Computed values

## Ta2NbW2C5 [R-3m]
DFT-PBEsol results
cell parameter a: 3.114 Å
c-axis lattice parameter: 38.19 Å
density: 13.71 g cm⁻³
avg. NN distance r_NN: 2.189 Å
distance from carbon to the closest atom in its first coordination shell: 2.162 Å
maximum first-shell C–neighbour separation r_max: 2.228 Å

## orthorhombic Na3Sb [No. 25]
DFT-r2SCAN results
cell parameter a: 3.448 Å
cell length b: 5.409 Å
c-axis lattice parameter: 6.064 Å
density: 2.801 g cm⁻³
avg. NN distance r_NN: 3.256 Å
distance from antimony to the closest atom in its first coordination shell: 3.209 Å
experiment: Na3Sb (Na3As type, P63/mmc): density 2.69 g/cm³ (X-ray density)

## monoclinic MnCrO4 [No. 11], +0.8% uniaxial strain along [001]
DFT-PBEsol results
cell parameter a: 4.593 Å
cell length b: 2.868 Å
c-axis lattice parameter: 9.190 Å
density: 4.691 g cm⁻³
avg. NN distance r_NN: 1.881 Å
distance from oxygen to the closest atom in its first coordination shell: 1.873 Å

## cubic Hf4C3N [No. 221]
DFT-PBE results
cell parameter a: 4.619 Å
density: 12.87 g cm⁻³
avg. NN distance r_NN: 2.310 Å
distance from hafnium to the closest atom in its first coordination shell: 2.310 Å
maximum first-shell Hf–neighbour separation r_max: 2.310 Å

## La2ZnTiO6 [R-3], -3% biaxial strain in the (0001) plane
DFT-PBEsol results
cell parameter a: 5.437 Å
c-axis lattice parameter: 13.71 Å
density: 6.914 g cm⁻³
avg. NN distance r_NN: 2.019 Å
distance from zinc to the closest atom in its first coordination shell: 2.031 Å
maximum first-shell Zn–neighbour separation r_max: 2.031 Å

## tetragonal SnPbLa2O6 [No. 87]
DFT-PBE results
cell parameter a: 6.111 Å
c-axis lattice parameter: 8.538 Å
density: 7.288 g cm⁻³
avg. NN distance r_NN: 2.177 Å

## SnGe7Si2 [R3m]
DFT-PBE results
cell parameter a: 4.090 Å
c-axis lattice parameter: 50.25 Å
density: 4.677 g cm⁻³
avg. NN distance r_NN: 2.485 Å
distance from silicon to the closest atom in its first coordination shell: 2.433 Å
maximum first-shell Si–neighbour separation r_max: 2.628 Å

## trigonal ordered Sn0.375Ge0.625 [No. 156], +2.25% uniaxial strain along [11-20]
DFT-PBEsol results
cell parameter a: 4.223 Å
c-axis lattice parameter: 13.96 Å
density: 5.455 g cm⁻³
avg. NN distance r_NN: 2.573 Å
distance from germanium to the closest atom in its first coordination shell: 2.500 Å
maximum first-shell Ge–neighbour separation r_max: 2.646 Å

## orthorhombic SnCr2SrO6 [No. 38]
PBE+U results
cell parameter a: 3.963 Å
cell length b: 7.908 Å
c-axis lattice parameter: 7.596 Å

## WMoN2 [P-3m1], -1.5% uniaxial strain along [0001]
DFT-PBE results
cell parameter a: 2.864 Å
c-axis lattice parameter: 5.653 Å
density: 12.73 g cm⁻³
avg. NN distance r_NN: 2.172 Å
distance from nitrogen to the closest atom in its first coordination shell: 2.169 Å
maximum first-shell N–neighbour separation r_max: 2.182 Å

## tetragonal CuY2O4 [No. 139], at 4 GPa
DFT-PBEsol results
cell parameter a: 3.804 Å
c-axis lattice parameter: 11.38 Å
density: 6.159 g cm⁻³
avg. NN distance r_NN: 2.078 Å
experiment: CuY2O4 (I4/mmm) at ambient pressure: a = 3.86, c = 11.72 Å (powder, X-ray diffraction)

## hexagonal Pb2Ru3La [No. 191], at 1.5 GPa
DFT-PBEsol results
cell parameter a: 5.777 Å
c-axis lattice parameter: 4.216 Å
density: 11.67 g cm⁻³
avg. NN distance r_NN: 2.796 Å
distance from ruthenium to the closest atom in its first coordination shell: 2.688 Å
maximum first-shell Ru–neighbour separation r_max: 2.889 Å